Computed values

We ran HSE06 on coesite (SiO₂) (-1% biaxial strain in the (100) plane) and found that its theoretical energy gap is 7.7 eV. Experiment gives unstrained SiO2 (phase not stated) a band gap of 9.0 eV (indirect).
When Heusler MnPd₂In is calculated with r2SCAN, the theoretical energy gap is 0.0 eV.
We ran MS-B86bl on monoclinic MoCl₄ [C2/m] (remark: doubtful: the cells may be in different spin or electronic states, so their differences needn't come from the stated change) and found that its theoretical energy gap is 0.2 eV.
We ran HSE06 on tetragonal SmMn₂Ga₂ [I4/mmm] (remark: not the ground state) and found that its theoretical energy gap is 0.0 eV.
When NaOH [R3m] is calculated with BLYP, the theoretical energy gap is 3.3 eV.
We ran HSE06 on trigonal CdMg₇S₆Se₂ [P3m1] (+3% biaxial strain in the (0001) plane) and found that its theoretical energy gap is 3.4 eV.
When cubic Ba₆MgPbO₂ [Fm-3m] (+2% biaxial strain in the (001) plane) is calculated with PBEsol, the theoretical energy gap is 0.0 eV.
When monoclinic NiPd₂Sn₄ [Cm] is calculated with HISS, the theoretical energy gap is 0.0 eV.
When orthorhombic BaCu₂Se₂ [Pnma] is calculated with HSE06, the theoretical energy gap is 1.7 eV. In experiments on it, the band gap is 1.63 eV (diffuse reflectance).
We ran r2SCAN on cubic V₄GaS₈ (+1.5% biaxial strain in the (001) plane, other dimensions held) and found that its theoretical energy gap is 0.0 eV. Measurements on unstrained V4GaS8 (cubic lacunar spinel, F-43m) find a band gap of 0.26 eV (single crystal, 300 K, infrared reflectivity).
When trigonal Ta₂SnS₄Se₂ [P3m1] (-1.2% biaxial strain in the (0001) plane) is calculated with rev-vdW-DF2, the theoretical energy gap is 0.0 eV.
When triclinic In₂AlGaSe₆ [P1] (+1.5% uniaxial strain along [001]) is calculated with BEEF-vdW, the theoretical energy gap is 1.2 eV.
When Mg2Cd5STe6 [Cm] (+2% uniaxial strain along [010], other dimensions held) is calculated with MS-PBEl, the theoretical energy gap is 1.2 eV.
When WVSTe3 [P3m1] is calculated with SCAN, the theoretical energy gap is 0.0 eV.
We ran HSE06 on tetragonal perovskite SrSnO₃ and found that its theoretical energy gap is 3.5 eV. Experiment gives SrSnO3 (Pnma) a band gap of 4.16 eV.
When hexagonal ScAs [P6₃/mmc] (on the lattice of ScSb) is calculated with PBEsol, the theoretical energy gap is 0.0 eV. Experiment gives unstrained ScAs (Fm-3m) a band gap of 0 eV (metallic, no gap).